DFT results

[DFT (PBE)] Heusler Co2FeGe [Fm-3m]: density = 8.668 g/cm3, average nearest-neighbor distance = 2.484 Å, a-axis length = 5.736 Å, average distance from the Ge site to its 8 nearest neighbors = 2.484 Å; vs measured: a = 5.743 Å (powder X-ray diffraction)
[DFT (PBEsol)] monoclinic GeHf3O8 [C2, monoclinic]: density = 3.708 g/cm3, average nearest-neighbor distance = 1.851 Å, a-axis length = 8.702 Å, b lattice parameter = 8.702 Å, c-axis lattice parameter = 8.707 Å, β (conventional cell) = 90.00 deg
[DFT (PBE)] cubic GaSc3N4 [P-43m, cubic]: density = 3.892 g/cm3, average nearest-neighbor distance = 2.054 Å, a-axis length = 4.809 Å, average distance from the Sc site to its 4 nearest neighbors = 2.102 Å
[DFT (PBEsol)] tetragonal RuCoPdSi6 [I4mm, tetragonal]: density = 5.587 g/cm3, average nearest-neighbor distance = 2.366 Å, a-axis length = 3.813 Å, c-axis lattice parameter = 17.79 Å, average distance from the Pd site to its 8 nearest neighbors = 2.498 Å
[DFT (PBE)] TiNbCo2 [Pmm2]: density = 7.827 g/cm3, average nearest-neighbor distance = 2.519 Å, a-axis length = 2.788 Å, b lattice parameter = 4.243 Å, c-axis lattice parameter = 4.639 Å, average distance from the Nb site to its 14 nearest neighbors = 2.810 Å
[DFT (PBEsol)] Ta2NbC3 [P-6]: density = 11.40 g/cm3, average nearest-neighbor distance = 2.156 Å, a-axis length = 5.242 Å, c-axis lattice parameter = 3.003 Å, average distance from the C site to its 5 nearest neighbors = 2.176 Å
[r²SCAN+D3(BJ)] orthorhombic AgNSe2 [Imm2, orthorhombic]: density = 5.817 g/cm3, average nearest-neighbor distance = 1.891 Å, a-axis length = 2.936 Å, b lattice parameter = 10.21 Å, c-axis lattice parameter = 5.329 Å, d_avg (Se site to first-shell neighbours) = 1.817 Å
[DFT (PBEsol)] cubic NiHgF3 [Pm-3m, cubic], ↑↓↑↓ spin stacking of (110) planes: density = 8.290 g/cm3, average nearest-neighbor distance = 2.156 Å
[DFT (PBEsol)] rocksalt SnP [Fm-3m, cubic], [001] axis strained uniaxially by -3%: density = 6.048 g/cm3, average nearest-neighbor distance = 2.675 Å, minimum distance from Sn to its nearest neighbors = 2.675 Å, maximum distance from Sn to its first-shell neighbors = 2.771 Å, mean transverse normal strain = 0.480 %; vs measured: SnP (NaCl type, Fm-3m): density 5.86 g/cm³ (high-pressure phase quenched to ambient, powder X-ray diffraction)
[DFT (PBEsol)] B2 ScRu [Pm-3m]: density = 7.619 g/cm3, average nearest-neighbor distance = 2.744 Å, a-axis length = 3.169 Å, average distance from the Sc site to its 8 nearest neighbors = 2.744 Å; vs measured: density 7.4 g/cm³ (B2), a = 3.203 Å (CsCl type)
[DFT (PBEsol)] tetragonal FePdCo2 [P4/mmm, tetragonal]: density = 9.852 g/cm3, average nearest-neighbor distance = 2.553 Å, a-axis length = 3.610 Å, c-axis lattice parameter = 3.622 Å, average distance from the Co site to its 12 nearest neighbors = 2.556 Å
[DFT (LDA)] MgAg3 [I4/mmm]: density = 8.856 g/cm3, average nearest-neighbor distance = 2.845 Å, a-axis length = 4.030 Å, c-axis lattice parameter = 8.034 Å, average distance from the Mg site to its 12 nearest neighbors = 2.847 Å
[DFT (PBEsol)] triclinic InGa3Al2P2As4 [P1, triclinic], P1 ordering, 36% unlike pairs: density = 4.514 g/cm3, average nearest-neighbor distance = 2.410 Å, a-axis length = 6.928 Å, b lattice parameter = 8.014 Å, c-axis lattice parameter = 10.59 Å
[DFT (PBEsol)] trigonal Pr2O3 [P-3m1, trigonal]: density = 7.553 g/cm3, average nearest-neighbor distance = 2.342 Å, a-axis length = 3.780 Å, c-axis lattice parameter = 5.858 Å, average distance from the Pr site to its 7 nearest neighbors = 2.430 Å; vs measured: density 6.9 g/cm³ (hexagonal, 298 K), a = 3.859, c = 6.008 Å (trigonal)
[DFT (r2SCAN)] cubic perovskite KSnI3: density = 3.762 g/cm3, average nearest-neighbor distance = 3.354 Å, a-axis length = 6.195 Å, average distance from the Sn site to its 6 nearest neighbors = 3.097 Å
[DFT (PBEsol)] wurtzite MgSe [P63mc]: density = 3.279 g/cm3, average nearest-neighbor distance = 2.569 Å, a-axis length = 4.220 Å, c-axis lattice parameter = 6.784 Å, average distance from the Mg site to its 4 nearest neighbors = 2.571 Å; vs measured: a = 4.145, c = 6.723 Å (hexagonal); MgSe (cubic): density 4.2 g/cm³
[DFT (PBE)] TiNiAl [P3m1]: density = 5.152 g/cm3, average nearest-neighbor distance = 2.566 Å, a-axis length = 2.789 Å, c-axis lattice parameter = 6.390 Å, average distance from the Ni site to its 12 nearest neighbors = 2.684 Å
[DFT (PBEsol)] InGaAl4N6 [Cm]: density = 4.583 g/cm3, average nearest-neighbor distance = 1.913 Å, a-axis length = 11.71 Å, b lattice parameter = 3.184 Å, c-axis lattice parameter = 7.572 Å, β (conventional cell) = 104.9 deg
[DFT (r2SCAN)] LaYGa2O6 [I-42m]: density = 6.793 g/cm3, average nearest-neighbor distance = 2.047 Å, a-axis length = 5.403 Å, c-axis lattice parameter = 7.758 Å, average distance from the Y site to its 4 nearest neighbors = 2.325 Å
[PBE+D3(BJ)] trigonal W2Re2S3Se5 [P3m1, trigonal]: density = 9.187 g/cm3, average nearest-neighbor distance = 2.476 Å, a-axis length = 3.193 Å, c-axis lattice parameter = 25.20 Å, average distance from the Re site to its 6 nearest neighbors = 2.501 Å
[DFT (PBE)] orthorhombic In3Na5O4 [Cmmm, orthorhombic]: density = 4.073 g/cm3, average nearest-neighbor distance = 2.283 Å, a-axis length = 6.845 Å, b lattice parameter = 9.022 Å, c-axis lattice parameter = 6.911 Å, average distance from the Na site to its 2 nearest neighbors = 2.417 Å
[DFT (r2SCAN)] RuNi3Si8 [P4/mmm]: density = 5.182 g/cm3, average nearest-neighbor distance = 2.336 Å, a-axis length = 3.841 Å, c-axis lattice parameter = 10.90 Å, average distance from the Ru site to its 8 nearest neighbors = 2.413 Å
[DFT (PBE)] trigonal InScF6 [P-3m1, trigonal]: density = 4.395 g/cm3, average nearest-neighbor distance = 2.146 Å, a-axis length = 3.802 Å, c-axis lattice parameter = 8.264 Å, average distance from the In site to its 8 nearest neighbors = 2.219 Å
[DFT (PBEsol)] rhombohedral Cu2O [R-3m, rhombohedral]: density = 3.915 g/cm3, average nearest-neighbor distance = 1.837 Å, a-axis length = 6.317 Å, c-axis lattice parameter = 10.54 Å, average distance from the O site to its 4 nearest neighbors = 1.841 Å; vs measured: Cu2O (cubic, Pn-3m): density 6 g/cm³
[DFT (PBEsol)] monoclinic SiGe3 [Cm, monoclinic]: density = 4.604 g/cm3, average nearest-neighbor distance = 2.418 Å, a-axis length = 13.17 Å, b lattice parameter = 3.975 Å, c-axis lattice parameter = 11.24 Å, β (conventional cell) = 115.2 deg
[DFT (PBE)] zincblende WC: density = 12.55 g/cm3, average nearest-neighbor distance = 2.034 Å, a-axis length = 4.697 Å, average distance from the W site to its 4 nearest neighbors = 2.034 Å; vs measured: WC (α, hexagonal, P-6m2): density 15.7 g/cm³ (293 K)
[PBE+D3(BJ)] LiAlNCl [R3m]: density = 2.903 g/cm3, average nearest-neighbor distance = 2.131 Å, a-axis length = 3.112 Å, c-axis lattice parameter = 17.06 Å, average distance from the Al site to its 3 nearest neighbors = 1.896 Å
[DFT (PBE)] hexagonal TaNbN2 [P-6, hexagonal]: density = 10.88 g/cm3, average nearest-neighbor distance = 2.088 Å, a-axis length = 5.230 Å, c-axis lattice parameter = 5.834 Å, average distance from the Nb site to its 6 nearest neighbors = 2.177 Å
[DFT (PBEsol)] cubic Mn6InGaC2 [Fm-3m, cubic], ↑↓↑↓ spin stacking of (111) planes: density = 7.976 g/cm3, average nearest-neighbor distance = 2.065 Å
[DFT (PBEsol)] SrPd5 [P6/mmm]: density = 9.489 g/cm3, average nearest-neighbor distance = 2.743 Å, a-axis length = 5.360 Å, c-axis lattice parameter = 4.359 Å, average distance from the Sr site to its 18 nearest neighbors = 3.334 Å; vs measured: density 9.266 g/cm³ (Cu5Ca type), a = 5.41, c = 4.42 Å (quoted from Pearson's handbooks)
[DFT (PBE)] CaCu5-type YCo5: density = 7.723 g/cm3, average nearest-neighbor distance = 2.497 Å, a-axis length = 4.913 Å, c-axis lattice parameter = 3.945 Å, average distance from the Y site to its 18 nearest neighbors = 3.046 Å; vs measured: density 7.59 g/cm³ (hexagonal), a = 4.951, c = 3.975 Å
[DFT (r2SCAN)] rutile NiF2: density = 4.853 g/cm3, average nearest-neighbor distance = 1.991 Å, a-axis length = 4.649 Å, c-axis lattice parameter = 3.061 Å, average distance from the Ni site to its 6 nearest neighbors = 2.001 Å; vs measured: density 4.7 g/cm³ (tetragonal), a = 4.651, c = 3.084 Å (tetragonal)